DFT results

According to SevenNet-l3i5 (machine-learned potential), trigonal Mg4Ta2O9 (No. 150) has a polycrystalline shear modulus in the Voigt-Reuss-Hill approximation of 44.80 GPa, an E_VRH of 115.6 GPa, a ΔE relative to the P-3c1 ordered structure (50% unlike pairs) of 120.6 meV/atom, a Poisson's ratio (Hill) of 0.290, an aggregate compressional wave velocity VP of 5.110 km/s and a transverse wave speed cT in a polycrystalline solid of 2.779 km/s.
According to SevenNet-l3i5 (machine-learned potential), tetragonal ZrScCu (No. 129) has a polycrystalline shear modulus in the Voigt-Reuss-Hill approximation of 30.06 GPa, an E_VRH of 80.05 GPa, an elastic stiffness coefficient c11 of 123.8 GPa, an elastic stiffness coefficient c12 of 50.27 GPa, an elastic stiffness coefficient c13 of 65.84 GPa and an elastic stiffness coefficient c33 of 101.2 GPa.
According to PET-OMat-S (machine-learned potential), orthorhombic Zr2BP (No. 63) has a polycrystalline shear modulus in the Voigt-Reuss-Hill approximation of 65.72 GPa, an E_VRH of 168.3 GPa, a Poisson's ratio (Hill) of 0.281, an aggregate compressional wave velocity VP of 6.156 km/s, a transverse wave speed cT in a polycrystalline solid of 3.400 km/s and a Debye temperature derived from elastic moduli of 444.2 K.
At the PBEsol+D3 level, rhombohedral ZnBi2Te (No. 160) (at the lattice parameters of ZnSb2Te) shows a polycrystalline shear modulus in the Voigt-Reuss-Hill approximation of 10.47 GPa, an E_VRH of 29.62 GPa, an elastic stiffness coefficient c11 of 73.22 GPa, an elastic stiffness coefficient c12 of 49.68 GPa, an elastic stiffness coefficient c13 of 45.58 GPa and an elastic stiffness coefficient c33 of 91.70 GPa.
According to PET-OMat-S (machine-learned potential), tetragonal Co8Al (No. 139) has a polycrystalline shear modulus in the Voigt-Reuss-Hill approximation of 84.19 GPa, an E_VRH of 215.8 GPa, an elastic stiffness coefficient c11 of 298.1 GPa, an elastic stiffness coefficient c12 of 70.07 GPa, an elastic stiffness coefficient c13 of 129.3 GPa and an elastic stiffness coefficient c33 of 230.5 GPa.
At the PET-OMAD-S+D3(BJ) (machine-learned potential) level, monoclinic GaAl5P4Sb2 (No. 8) shows a polycrystalline shear modulus in the Voigt-Reuss-Hill approximation of 34.02 GPa, an E_VRH of 88.33 GPa, a Poisson's ratio (Hill) of 0.298, an empirical Vickers hardness estimate of 5.137 GPa, an aggregate compressional wave velocity VP of 5.767 km/s and a transverse wave speed cT in a polycrystalline solid of 3.093 km/s.
At the EAM (force field) level, W2FePt9 (P4/mmm) shows a polycrystalline shear modulus in the Voigt-Reuss-Hill approximation of 48.34 GPa, an E_VRH of 135.6 GPa, an elastic stiffness coefficient c11 of 284.3 GPa, an elastic stiffness coefficient c12 of 221.7 GPa, an elastic stiffness coefficient c13 of 207.9 GPa and an elastic stiffness coefficient c33 of 252.0 GPa.
According to SevenNet-0 (machine-learned potential), rhombohedral W4V3 (No. 166) has a polycrystalline shear modulus in the Voigt-Reuss-Hill approximation of 31.64 GPa, an E_VRH of 91.41 GPa, an elastic stiffness coefficient c11 of 305.9 GPa, an elastic stiffness coefficient c12 of 253.1 GPa, an elastic stiffness coefficient c13 of 252.4 GPa and an elastic stiffness coefficient c33 of 340.5 GPa.
At the LDA level, GaBr2 (C2/m) shows a polycrystalline shear modulus in the Voigt-Reuss-Hill approximation of 10.34 GPa, an E_VRH of 27.09 GPa, a total-energy difference E − E_Cm of -23.00 meV/atom and a Poisson's ratio (Hill) of 0.310.
At the PET-OMat-S (machine-learned potential) level, monoclinic Ca2FeRu3Si2P2 (No. 8) shows a polycrystalline shear modulus in the Voigt-Reuss-Hill approximation of 76.03 GPa, an E_VRH of 186.1 GPa, a Γ-point frequency of the computational cell's topmost phonon branch of 412.5 cm^-1, an energy difference ΔE with respect to the C2 ordered configuration of -1.641 meV/atom, a Poisson's ratio (Hill) of 0.224 and an aggregate compressional wave velocity VP of 6.109 km/s.
According to GGA-PBEsol, cubic perovskite TlNiF3 (No. 221) (remark: not the ground state) has a polycrystalline shear modulus in the Voigt-Reuss-Hill approximation of 36.28 GPa, an E_VRH of 95.84 GPa, an elastic stiffness coefficient c11 of 143.2 GPa, an elastic stiffness coefficient c12 of 62.21 GPa, an elastic stiffness coefficient c44 of 33.71 GPa and a largest on-site spin moment of 1.720 μ_B.
At the MACE-MPA-0 (machine-learned potential) level, 6H-SiC (P63mc) shows a polycrystalline shear modulus in the Voigt-Reuss-Hill approximation of 161.5 GPa, an E_VRH of 388.6 GPa, an elastic stiffness coefficient c11 of 450.3 GPa, an elastic stiffness coefficient c12 of 136.5 GPa, an elastic stiffness coefficient c13 of 62.00 GPa and an elastic stiffness coefficient c33 of 540.5 GPa. In experiments on it, the shear modulus is 183 GPa (α (mainly 6H), ceramic, pressureless sintered with B, residual graphite, density 3.163 g/cm3, ultrasonic wave speeds), the Young's modulus is 470 GPa (6H, single crystal, 298 K, indentation on basal plane; platelets with minor 4H, indentation elastic recovery), the C11 is 500 GPa (6H, single crystal, 298 K, mixed polytype specimen, predominantly 6H), the C12 is 92 GPa (6H, 300 K, ultrasonic resonance), the C13 is 52 GPa (6-layer polytype, single crystal, 300 K) and the C33 is 565 GPa (6H, single crystal).